HSE06+D3 predicts that Na2PdSe2 [Cmc21, No. 36] has an average volume per atom of 20.8 Å³ per atom.
Meep, on r²SCAN gives Zr5InPb3 [P63/mcm, No. 193] a polarization extinction ratio (PER) of the wire grid at 365 nm of 32.4 dB and a wire grid polarizer transmission (365 nm) of 65 %.
DFT-r2SCAN predicts that ScPtGe [Pnma, No. 62] has an E_form of -1.15 eV atom⁻¹.
r²SCAN+U predicts that ilmenite CoTiO3 has an average volume per atom of 10.3 Å³ per atom. Experiment gives it a volume of 10.31 Å³/atom (diffraction).
DFT-r2SCAN gives Sc2BiO [P4/nmm, No. 129] a width of the spectral range with hyperbolic behavior of 0.25 eV, a metric chroma (C*) of 3, a lightness L* of 68, a red–green coordinate a* of -1, a colour coordinate b* of -3 and a lowest plasma energy E_p over electric-field directions of 0.93 eV.
PBEsol, with the gap widened to HSE06's gives calcite-type ScBO3 an electronic part of the relative permittivity after widening the bandgap to that of HSE06 of 3.4 and a static relative permittivity ε_r with the bandgap opened to match HSE06 of 14.2.
r²SCAN+U gives GdV2O4 [Fddd, No. 70] a magnetization M of 0.00 μB/atom.
r²SCAN+U gives AgFe2V3O12 [P-1, No. 2] an E_form of -1.81 eV atom⁻¹.